Computed values

monoclinic rubidium tantalate, uniaxially strained by +3.6% along [010]; PBEsol; average volume per atom 16.8 A^3/atom [observed: unstrained RbTaO3 (C2/m): volume = 16.53 Å³/atom (diffraction)]